Calculated properties

[PBE+D3(BJ)] AsFHg2 (space group P-6m2, no. 187) (remark: doubtful): Fermi-surface average of vF = 6.445 10⁵ m/s
[DFT-PBE] RhCo (space group P-6m2): Fermi-surface average of vF = 3.523 10⁵ m/s, spin polarisation near the Fermi level = -20.66 %, shear modulus (VRH average) = 111.3 GPa, isotropic Young's modulus in the Voigt–Reuss–Hill (VRH) scheme = 285.2 GPa, elastic modulus C11 = 383.3 GPa, elastic modulus C12 = 148.1 GPa
[DFT-PBE] CrB-type calcium monosilicide (remark: doubtful): Fermi-surface average of vF = 3.488 10⁵ m/s
[DFT (LDA)] B2 MgPd (remark: doubtful): Fermi-surface average of vF = 6.090 10⁵ m/s
[revPBE] ordered In0.75Al0.25 (space group P-6m2, no. 187) (remark: doubtful): Fermi-surface average of vF = 9.992 10⁵ m/s
[DFT-PBE] ordered Hf0.5Ti0.5Ge (space group Amm2, no. 38), +3% biaxial strain in the (001) plane (remark: doubtful): Fermi-surface average of vF = 3.451 10⁵ m/s
[DFT-PBE] BiSn (space group P6_3/mmc, no. 194) (remark: doubtful): Fermi-surface average of vF = 6.884 10⁵ m/s, structural energy difference relative to the Cmce form = 24.54 meV per atom
[DFT (LDA)] Cu3Co (space group Cmmm), on the lattice of Fe3Co: Fermi-surface average of vF = 3.791 10⁵ m/s, spin polarisation near the Fermi level = -49.50 %, largest on-site spin moment = 1.360 Bohr magnetons
[r2SCAN+D4] Ga2NSb (space group P-4m2, no. 115): Fermi-surface average of vF = 6.245 10⁵ m/s
[DFT-PBE] Zr2SiGe (space group Pmmm), on the lattice of Ti2SiGe: Fermi-surface average of vF = 6.061 10⁵ m/s
[DFT-PBEsol] Li2Zn (space group P6/mmm, no. 191) (remark: doubtful): Fermi-surface average of vF = 6.902 10⁵ m/s
[DFT-PBEsol] Gd2PSe (space group R-3m, no. 166): Fermi-surface average of vF = 4.196 10⁵ m/s, largest on-site spin moment = 6.766 Bohr magnetons
[DFT (LDA)] ordered Si0.5Ge0.5 (space group P6_3/mmc, no. 194): Fermi-surface average of vF = 11.80 10⁵ m/s, structural energy difference relative to the R-3m form = 273.4 meV per atom
[WC] manganese telluride (space group P6_3/mmc, no. 194), +2% biaxial strain in the (0001) plane, other dimensions held: Fermi-surface average of vF = 3.174 10⁵ m/s, largest on-site spin moment = 3.870 Bohr magnetons; vs expt.: MnTe (P63/mmc): ordered moment = 4.62 μB (for Mn, at 2 K, by neutron diffraction, on a single crystal)
[TPSS] 4H-Au (space group P63/mmc), +1.5% uniaxial strain along [0001]: Fermi-surface average of vF = 13.19 10⁵ m/s
[SCAN] ordered Sn0.5Ge0.5 (space group P6_3/mmc, no. 194): Fermi-surface average of vF = 10.08 10⁵ m/s
[DFT (r2SCAN)] Pt3Ag (space group Cmmm), -1.5% uniaxial strain along [001] (remark: doubtful): Fermi-surface average of vF = 5.060 10⁵ m/s
[PBE+D3] GaAlNAs (space group P3m1): Fermi-surface average of vF = 3.881 10⁵ m/s
[r2SCAN+SOC] niobium nitride (space group Fm-3m, no. 225): Fermi-surface average of vF = 8.913 10⁵ m/s
[DFT-PBE] AuCuSbSn (space group P3m1, no. 156), on the lattice of AuCuSnBi (remark: doubtful): Fermi-surface average of vF = 7.410 10⁵ m/s
[DFT-PBE] Co2GaSn (space group P4/mmm), at 9 GPa: Fermi-surface average of vF = 4.768 10⁵ m/s, largest on-site spin moment = 0.683 Bohr magnetons
[rev-vdW-DF2] AuBBrN (space group P3m1, no. 156), on the lattice of AuBNCl: Fermi-surface average of vF = 2.013 10⁵ m/s
[DFT-PBEsol] La3Mg (space group Pm-3m, no. 221): Fermi-surface average of vF = 3.728 10⁵ m/s, shear modulus (VRH average) = 20.39 GPa, isotropic Young's modulus in the Voigt–Reuss–Hill (VRH) scheme = 50.86 GPa, elastic modulus C11 = 54.05 GPa, elastic modulus C12 = 23.30 GPa, elastic modulus C44 = 24.63 GPa
[DFT-PBEsol] NbW (space group R-3m, no. 166) (remark: doubtful): Fermi-surface average of vF = 4.883 10⁵ m/s
[PBE+D3(BJ)] L12 Ag3Au (space group Pm-3m) (remark: doubtful): Fermi-surface average of vF = 10.93 10⁵ m/s
[WC] β1-trinickel silicide, at 2.5 GPa: Fermi-surface average of vF = 1.692 10⁵ m/s
[WC] rhodium aluminide (space group P6_3/mmc, no. 194) (remark: doubtful): Fermi-surface average of vF = 4.681 10⁵ m/s
[rSCAN] ordered NiSe0.5S0.5 (space group P-6m2, no. 187), +5.4% shear strain between [1-100] and [0001]: Fermi-surface average of vF = 3.649 10⁵ m/s
[DFT-PBE] titanium nitride (space group P6_3/mmc, no. 194), on the lattice of ZrN (remark: doubtful): Fermi-surface average of vF = 2.844 10⁵ m/s
[DFT (r2SCAN)] NiAl2 (space group P-3m1), -0.8% uniaxial strain along [0001] (remark: doubtful): Fermi-surface average of vF = 6.153 10⁵ m/s
[DFT (LDA)] NiAs-type ScTe (space group P63/mmc), +3% biaxial strain in the (0001) plane (remark: doubtful): Fermi-surface average of vF = 3.367 10⁵ m/s
[PW91] Re3W (space group P4/mmm, no. 123) (remark: doubtful): Fermi-surface average of vF = 6.428 10⁵ m/s